Computed values

At the DFT-PBEsol level, O8 Si3 Sn1 (R3m, rhombohedral) shows a softest optical mode frequency at q = 0 (negative if unstable) of -196.0 1/cm.
At the DFT (LDA) level, cadmium zinc telluride (CdZnTe₂) (P3m1, trigonal) shows a softest optical mode frequency at q = 0 (negative if unstable) of 33.50 1/cm.
At the Stillinger-Weber (force field) level, Hg6S3Te2Se (P31m) shows a softest optical mode frequency at q = 0 (negative if unstable) of 46.52 1/cm.
According to DFT-PBEsol, LaTiAl₄ intermetallic (P6/mmm, hexagonal) (under uniaxial strain of +4.5% in the [112̄0] direction) has a softest optical mode frequency at q = 0 (negative if unstable) of 125.7 1/cm.
In experiments on SrFCl (P4/nmm), the electronic permittivity is 2.71 (in the basal plane) and the refractive index is 1.627 (tetragonal, at 589 nm, along c). According to DFT-PBE, PbFCl-type SrFCl has a softest optical mode frequency at q = 0 (negative if unstable) of 98.37 1/cm, an average high-frequency dielectric constant of 2.864, an orientationally averaged refractive index in the long-wavelength limit of 1.692 and a signed birefringence (n_ε − n_ω) of -0.018.
At the DFT (LDA) level, rutile titania (P4₂/mnm, tetragonal) (under biaxial strain of +1.5% in the (001) plane) shows a softest optical mode frequency at q = 0 (negative if unstable) of 103.4 1/cm.
According to DFT-PBE, Pt2LaZn (P4/mmm) has a softest optical mode frequency at q = 0 (negative if unstable) of 53.24 1/cm.
At the DFT-PBE level, cadmium mercury sulfide (CdHgS₂) (P4̄m2, tetragonal) (under biaxial strain of -2.25% in the (001) plane) shows a softest optical mode frequency at q = 0 (negative if unstable) of 32.64 1/cm.
At the GFN1-xTB (tight binding) level, C5 Pb1 Si4 (I4̄, tetragonal) shows a softest optical mode frequency at q = 0 (negative if unstable) of 160.2 1/cm.
At the GFN1-xTB (tight binding) level, zirconium tungsten sulfide (ZrW₃S₈) (Pmm2, orthorhombic) (remark: doubtful: it relaxed to a cell whose proportions differ from the given one's by over 8%) shows a softest optical mode frequency at q = 0 (negative if unstable) of 22.72 1/cm.
At the SevenNet-0 (machine-learned potential) level, strontium hafnium niobium oxide (Sr₂HfNbO₆) (I4/m, tetragonal) shows a softest optical mode frequency at q = 0 (negative if unstable) of -39.23 1/cm.
According to SevenNet-0+D3(BJ) (machine-learned potential), Al2CO (P-6m2) (at 6 GPa) has a softest optical mode frequency at q = 0 (negative if unstable) of 275.1 1/cm.
According to DFT-PBEsol, Th2N2Se (I4/mmm) has a softest optical mode frequency at q = 0 (negative if unstable) of 60.68 1/cm, an average high-frequency dielectric constant of 9.081 and an orientationally averaged refractive index in the long-wavelength limit of 3.013.
At the DFT-PBE level, titanium molybdenum selenide (TiMoSe₄) (Imma, orthorhombic) shows a softest optical mode frequency at q = 0 (negative if unstable) of -131.7 1/cm.
According to PBEsol+U, MgZnSeTe (Pmm2) (+1% biaxial strain in the (001) plane) has a softest optical mode frequency at q = 0 (negative if unstable) of 53.18 1/cm.
According to SevenNet-0+D3(BJ) (machine-learned potential), sodium palladium fluoride (Na₂PdF₆) (Fm3̄m, cubic) has a softest optical mode frequency at q = 0 (negative if unstable) of -128.2 1/cm.
According to PET-MAD-S 1.6 (machine-learned potential), Mg10TlAl (C2) has a softest optical mode frequency at q = 0 (negative if unstable) of 59.26 1/cm.
At the DFT-PBEsol level, dhcp Al (P63/mmc) shows a softest optical mode frequency at q = 0 (negative if unstable) of 82.04 1/cm.
At the PET-OMAD-S (machine-learned potential) level, Al2PSb (R3m) (-2.4% biaxial strain in the (11-20) plane, other dimensions held) shows a softest optical mode frequency at q = 0 (negative if unstable) of 57.54 1/cm.
At the PET-OMat-S (machine-learned potential) level, C1 N2 Ta2 W1 (Pm, monoclinic) shows a softest optical mode frequency at q = 0 (negative if unstable) of 141.2 1/cm.
At the PET-OMat-S (machine-learned potential) level, MnCoPd₃Ni₃ intermetallic (P4mm, tetragonal) shows a softest optical mode frequency at q = 0 (negative if unstable) of 110.6 1/cm.
According to DFT-PBE, mercury zinc telluride (HgZnTe₂) (P4̄m2, tetragonal) (under biaxial strain of +3% in the (110) plane) has a softest optical mode frequency at q = 0 (negative if unstable) of 31.53 1/cm.
According to DFT-r2SCAN, WMo intermetallic (Cmmm, orthorhombic) (under biaxial strain of +0.8% in the (100) plane) has a softest optical mode frequency at q = 0 (negative if unstable) of 141.3 1/cm.
At the PET-OMAD-S (machine-learned potential) level, cubic strontium stannate shows a softest optical mode frequency at q = 0 (negative if unstable) of 53.52 1/cm.
At the MACE-MPA-0 (machine-learned potential) level, silver lithium bismuth oxide (AgLi₆BiO₆) (R3̄m, rhombohedral) shows a softest optical mode frequency at q = 0 (negative if unstable) of -84.41 1/cm.
According to SevenNet-l3i5+D3(BJ) (machine-learned potential), CuAu-ordered InGaSb2 (P-4m2) has a softest optical mode frequency at q = 0 (negative if unstable) of 40.01 1/cm.
According to MACE-MPA-0 (machine-learned potential), cubic CsPbF3 (Pm-3m) (-0.75% biaxial strain in the (001) plane) has a softest optical mode frequency at q = 0 (negative if unstable) of -39.59 1/cm.
According to DFT (LDA), potassium mercury antimonide (KHgSb) (P6₃/mmc, hexagonal) has a softest optical mode frequency at q = 0 (negative if unstable) of -31.87 1/cm.
At the SevenNet-l3i5 (machine-learned potential) level, cobalt silver aluminum antimonide (Co₂Ag₂AlSb) (P3m1, trigonal) shows a softest optical mode frequency at q = 0 (negative if unstable) of 75.98 1/cm.
At the DFT-PBE level, zirconium niobium nitride (ZrNbN₂) (P6̄m2, hexagonal) (+3% biaxial strain in (0001), no Poisson relaxation) shows a softest optical mode frequency at q = 0 (negative if unstable) of 130.0 1/cm.
Experimentally, MgSiO3 (Pbca) has an electronic permittivity of 2.66 (along c, 60 K, polarised infrared reflectance). Experimentally, MgSiO3 (clinoenstatite) has a refractive index of 1.66 (at 589 nm, single listed index). At the DFT-PBEsol level, MgSiO3 (Cm) shows a softest optical mode frequency at q = 0 (negative if unstable) of 28.60 1/cm, an average high-frequency dielectric constant of 3.275 and an orientationally averaged refractive index in the long-wavelength limit of 1.810.
According to PET-MAD-S 1.6 (machine-learned potential), Al2 As5 B1 In2 (R3m, rhombohedral) has a softest optical mode frequency at q = 0 (negative if unstable) of 39.01 1/cm.